Calculated properties

At the DFT (PBEsol) level, Ba₅Hf₄Se₁₃ (I4/mmm, #139) shows a volume of 28.3 Å³/atom.
At the SevenNet-0+D3(BJ) (machine-learned potential) level, NaScS2 (R-3m) (-1.5% uniaxial strain along [11-20]) shows a volume of 19.2 Å³/atom.
At the r2SCAN meta-GGA level, ZrSnSi₂O₈ (I4̄, #82) (biaxially strained by +3% in the (001) plane) shows a volume of 10.1 Å³/atom.
According to HSE06 hybrid DFT, NaHg2AlS4 (I-42m) has a volume of 24.3 Å³/atom.
As measured, TaC (Fm-3m) has a volume of 11.04 Å³/atom (diffraction). According to DFT-LDA, TaC (P6₃/mmc, #194) has a volume of 12.6 Å³/atom.
At the Stillinger-Weber (force field) level, Zn₃Hg₂S₄Te (Imm2, #44) shows a volume of 23.4 Å³/atom.
At the SevenNet-l3i5+D3(BJ) (machine-learned potential) level, BaAl₂TiO₆ (R3̄, #148) shows a volume of 13.7 Å³/atom.
According to vdW-DF2, NiMoCl6 (R-3) has a volume of 23.0 Å³/atom.
At the rev-vdW-DF2 level, In3GaSe3S (Cm) (+2% biaxial strain in the (100) plane) shows a volume of 28.5 Å³/atom.
At the r2SCAN meta-GGA level, Ru₂PdNiSiGe₃ (Cm, #8) shows a volume of 14.4 Å³/atom.
At the DFT (PBEsol) level, Ti5Mo3C2N2 (C2) shows a volume of 12.4 Å³/atom.
At the DFT (PBEsol) level, BaScO₆I (P312, #149) shows a volume of 15.6 Å³/atom.